At the MACE-MPA-0 (machine-learned potential) level, ordered Ge<sub>0.25</sub>Si<sub>0.75</sub>O<sub>2</sub> [C2, monoclinic] (under uniaxial strain of -0.8% in the [010] direction) shows an elastic strain energy of 0.148 meV per atom and a uniaxial tensile stress (negative in compression) of -0.379 GPa.

At the r²SCAN level, GaInAl2O6 [P-3m1] (remark: doubtful: it includes the strain energy of another functional's geometry) shows a formation energy of -2.6 eV atom⁻¹.

At the PBEsol level, Ga<sub>5</sub>AlAs<sub>6</sub> [R3, rhombohedral] shows a mass per unit volume of 5.021 g/cm³, a ⟨d<sub>NN</sub>⟩ of 2.450 Å, a unit-cell parameter a of 6.918 Å, a lattice constant c of 19.75 Å and a mean distance between the arsenic site and the 4 closest atoms of 2.454 Å.

According to HSE06@PBE, In<sub>2</sub>GaYN<sub>4</sub> [Pm, monoclinic] (under uniaxial strain of +2% in the [001] direction) has a computed min. direct gap of 1.567 eV.

According to rSCAN, Ag<sub>8</sub>S [Immm, orthorhombic] (Immm starting geometry) (remark: doubtful: it includes the strain energy of another functional's geometry) has a formation energy of 0.2 eV atom⁻¹.

At the PET-OMat-S (machine-learned potential) level, TiVSi<sub>4</sub> [F222, orthorhombic] shows an average volume per atom of 13 Å³ per atom.

According to PW91, CoPdGe<sub>2</sub> [Pmn2<sub>1</sub>, orthorhombic] has a density of states N(E) averaged over approximately E<sub>F</sub> ± 0.2 eV of 0.413 states/eV per atom.

At the PBE level, γ′-Fe<sub>4</sub>C shows a unit-cell parameter a of 3.760 Å, a mass per unit volume of 7.353 g/cm³, a ⟨d<sub>NN</sub>⟩ of 2.036 Å, a min. Fe–1NN distance of 1.880 Å and a longest Fe bond length in the first coordination shell of 2.659 Å.

At the LDA level, tetragonal Na4AsBr [I4/mmm] (ε_biax = -3% in the (001) plane, all other strains zero) shows a computed band gap of 0.0 eV.

According to PBEsol, LaOs<sub>3</sub>Si<sub>2</sub> [P6/mmm, hexagonal] (uniaxial [11-20] strain of +2%, laterally clamped) (remark: doubtful) has a density of states N(E) averaged over approximately E<sub>F</sub> ± 0.2 eV of 0.913 states/eV per atom and an elastic strain energy of 5.894 meV per atom.

According to r²SCAN, MoSSe [P-3m1] (remark: doubtful: it includes the strain energy of another functional's geometry) has a formation energy of -0.8 eV atom⁻¹.

Measurements on BiOCl (P4/nmm) at ambient pressure find a band gap of 3.3 eV. At the GW (G0W0@PBEsol) level, tetragonal BiOCl [P4/nmm, tetragonal] (under 2 GPa pressure) shows a computed band gap of 3.6 eV.

At the r²SCAN level, ZrHfN2 [P4/mmm] shows a formation energy of -1.9 eV atom⁻¹.

At the PET-MAD-S 1.6 (machine-learned potential) level, Sc<sub>2</sub>AuSn [F-43m, cubic] shows a second-order elastic constant C<sub>11</sub> of 41.34 GPa, a second-order elastic constant C<sub>12</sub> of 102.7 GPa and a second-order elastic constant C<sub>44</sub> of -1.17 GPa.

According to mBJ, YPb<sub>2</sub>NbO<sub>6</sub> [P4/mmm, tetragonal] (remark: doubtful) has a CBM effective mass of 0.61 m₀.

At the PET-MAD-S 1.6 (machine-learned potential) level, LuTiNbAl [Pmm2] shows a lowest zone-center optical phonon frequency (negative if imaginary) of 76.70 cm-1.

According to PBE, Cd3Zn3S4Se2 [P3m1] (-3% biaxial strain in the (0001) plane) has a unit-cell parameter a of 3.952 Å, a lattice constant c of 20.63 Å, a mass per unit volume of 4.877 g/cm³, a ⟨d<sub>NN</sub>⟩ of 2.431 Å, a min. Zn–1NN distance of 2.341 Å and a longest Zn bond length in the first coordination shell of 2.465 Å.

At the GW (G0W0@PBE) level, rock-salt MgS [Fm-3m, cubic] shows a computed band gap of 4.3 eV.

In experiments on Na2RuO3 (C2/c), the volume is 11.30 Å³/atom (diffraction). At the MACE-MPA-0 (machine-learned potential) level, Na<sub>2</sub>RuO<sub>3</sub> [C2/m, monoclinic] shows an average volume per atom of 12 Å³ per atom.

At the PBE level, ErMo<sub>2</sub>Fe<sub>10</sub> [Immm, orthorhombic] shows a unit-cell parameter a of 4.715 Å, a lattice parameter b of 8.490 Å and a lattice constant c of 8.548 Å.

At the PBE level, MoMnPb<sub>4</sub> [P6<sub>2</sub>22, hexagonal] shows a highest spin moment of any atom of 3.440 μB.

According to PBE, Ru2CoNiSi8 [R3m] (at 12 GPa) has a unit-cell parameter a of 3.745 Å, a lattice constant c of 39.21 Å, a mass per unit volume of 5.697 g/cm³, a ⟨d<sub>NN</sub>⟩ of 2.317 Å, a min. Ru–1NN distance of 2.356 Å and a longest Ru bond length in the first coordination shell of 2.460 Å.

According to PET-OMat-S (machine-learned potential), ZrW2TaSi8 [C222] has a Hill-averaged shear modulus G<sub>H</sub> of 117.8 GPa, a Hill Young's modulus E<sub>H</sub> of 289.5 GPa, a VRH Poisson's ratio of 0.229, an aggregate compressional wave velocity V<sub>P</sub> of 6.393 km/s, a transverse sound velocity v<sub>t</sub> of the polycrystalline aggregate of 3.788 km/s and a Debye characteristic temperature from elastic data of 511.3 K.

At the LDA level, B<sub>3</sub>P<sub>2</sub>As [Cm, monoclinic] shows a CBM effective mass of 0.33 m₀.